Simulation summary

We ran PET-OMAD-S (machine-learned potential) on the V<sub>Se</sub><sup>0</sup> defect (site 2 of 3) in trigonal Pt<sub>2</sub>Se<sub>3</sub>Te (P-3m1) (36-atom cell, from the pure elements) (remark: doubtful: it includes the strain energy of another functional's geometry) and found that its defect formation energy is 1.99 eV.

When Pd (Fm-3m) is measured, the vacancy formation energy is 1.85 eV (by positron annihilation). When the V<sub>Pd</sub><sup>0</sup> defect in tetragonal Pd (palladium) (I4/mmm) (under +1% of biaxial strain in the (001) plane, 27-atom cell, from the pure elements) is calculated with EAM (force field), the defect formation energy is 1.50 eV.

We ran PBEsol on the V<sub>Si</sub><sup>0</sup> defect (site 4 of 5) in monoclinic GeSi<sub>5</sub>N<sub>8</sub> (Pm) (28-atom cell, from the pure elements) (remark: doubtful) and found that its defect formation energy is 11.66 eV.

When the V<sub>Al</sub><sup>0</sup> defect in tetragonal AlInSb<sub>2</sub> (P-4m2) (32-atom cell, from the pure elements) is calculated with PBEsol, the defect formation energy is 2.38 eV.

When the Si<sub>i</sub><sup>0</sup> defect in rhombohedral Si<sub>3</sub>Ge<sub>7</sub> (R3m) (40-atom cell, Si-rich) is calculated with PBEsol (remark: doubtful), the defect formation energy is 3.07 eV.

When the V<sub>C</sub><sup>0</sup> defect (site 1 of 2) in rhombohedral Al<sub>2</sub>Ti<sub>5</sub>C<sub>3</sub> (R-3m) (40-atom cell, from the pure elements) is calculated with PET-OMat-S (machine-learned potential), the defect formation energy is 2.54 eV.

When the V<sub>N</sub><sup>0</sup> defect (site 1 of 6) in trigonal GaIn<sub>2</sub>N<sub>3</sub> (P3m1) (36-atom cell, from the pure elements) is calculated with PBE (remark: doubtful: it includes the strain energy of another functional's geometry), the defect formation energy is 0.90 eV.

We ran PBE on a neutral Al-on-Ru antisite in RuAl2 (I4/mmm) (27-atom cell, Al-rich) (remark: doubtful: it includes the strain energy of another functional's geometry) and found that its defect formation energy is 0.72 eV.

We ran PET-MAD-S 1.6 (machine-learned potential) on the V<sub>C</sub><sup>0</sup> defect (site 4 of 6) in trigonal NbSiC<sub>2</sub> (P3m1) (48-atom cell, from the pure elements) and found that its defect formation energy is 0.69 eV.

When the V<sub>Se</sub><sup>0</sup> defect (site 4 of 7) in trigonal GeIn<sub>3</sub>SbSe<sub>7</sub> (P3m1) (36-atom cell, from the pure elements) is calculated with TPSS (remark: doubtful: it includes the strain energy of another functional's geometry), the defect formation energy is 1.89 eV.

When the Sn<sub>S</sub><sup>0</sup> defect (next to 2 Ge and 1 Si) in monoclinic SnSiGe<sub>2</sub>S<sub>4</sub>Se<sub>4</sub> (Pm) (24-atom cell, from the pure elements) is calculated with PET-OMAD-S (machine-learned potential) (remark: doubtful: it includes the strain energy of another functional's geometry), the defect formation energy is 0.40 eV.

We ran PET-OMat-S (machine-learned potential) on a neutral Zn vacancy in CdZnSeTe (Cm) (under +2.25% of biaxial strain in the (11-20) plane (on the ordered crystal's own axes), 32-atom cell, from the pure elements) and found that its defect formation energy is 2.44 eV.

When a neutral Bi-on-K antisite in KBiS2 (R-3m) (28-atom cell, from the pure elements) is calculated with PBE, the defect formation energy is 3.06 eV.

We ran PBEsol on the Ti<sub>Nb</sub><sup>0</sup> defect in monoclinic MoNbTiSi<sub>6</sub> (P2) (36-atom cell, from the pure elements) and found that its defect formation energy is -0.14 eV.

When the V<sub>N</sub><sup>0</sup> defect (site 2 of 3) in monoclinic AlB<sub>4</sub>N<sub>3</sub>P<sub>2</sub> (Cm) (30-atom cell, from the pure elements) is calculated with PET-OMat-S (machine-learned potential), the defect formation energy is 4.20 eV.

When the V<sub>Zr</sub><sup>0</sup> defect in tetragonal ZrHfSi<sub>2</sub>O<sub>8</sub> (I-4) (60-atom cell, from the pure elements) is calculated with PW91 (remark: doubtful: it includes the strain energy of another functional's geometry), the defect formation energy is 16.33 eV.

When the V<sub>As</sub><sup>0</sup> defect in hexagonal CuEuAs (P6<sub>3</sub>/mmc) (24-atom cell, from the pure elements) is calculated with MACE-MPA-0 (machine-learned potential), the defect formation energy is 3.67 eV.

When the V<sub>Ba</sub><sup>0</sup> defect (site 2 of 2) in orthorhombic Ti<sub>2</sub>ZrBa<sub>3</sub>O<sub>9</sub> (Cmm2) (30-atom cell, from the pure elements) is calculated with SevenNet-0+D3(BJ) (machine-learned potential), the defect formation energy is 8.70 eV.

When the V<sub>O</sub><sup>0</sup> defect in rhombohedral FeAgC<sub>2</sub>O<sub>6</sub> (R-3) (30-atom cell, from the pure elements) is calculated with PBE (remark: not the ground state), the defect formation energy is 3.34 eV.

We ran LDA on the V<sub>Se</sub><sup>0</sup> defect in orthorhombic silicon(IV) selenide (under +1.5% of biaxial strain in the (100) plane, 36-atom cell, Se-rich) (remark: doubtful: it includes the strain energy of another functional's geometry) and found that its defect formation energy is 2.14 eV.

When a neutral In-on-Ga antisite (site 1 of 2) in In2Ga3Sb5 (C2) (30-atom cell, from the pure elements) is calculated with r2SCAN, the defect formation energy is 0.03 eV.

We ran PBE on the V<sub>Al</sub><sup>0</sup> defect (site 2 of 2) in tetragonal Al<sub>3</sub>BN<sub>4</sub> (P-42m) (under +2.4% of biaxial strain in the (001) plane, 32-atom cell, from the pure elements) (remark: doubtful: it includes the strain energy of another functional's geometry) and found that its defect formation energy is 7.24 eV.

When the Sn<sub>S</sub><sup>0</sup> defect in shandite-type Sn<sub>2</sub>Ni<sub>3</sub>S<sub>2</sub> (R-3m) (28-atom cell, from the pure elements) is calculated with optB88-vdW (remark: doubtful: it includes the strain energy of another functional's geometry), the defect formation energy is 2.27 eV.

We ran rev-vdW-DF2 on the V<sub>B</sub><sup>0</sup> defect in monoclinic AlBN<sub>2</sub> (Cm) (32-atom cell, from the pure elements) and found that its defect formation energy is 7.80 eV.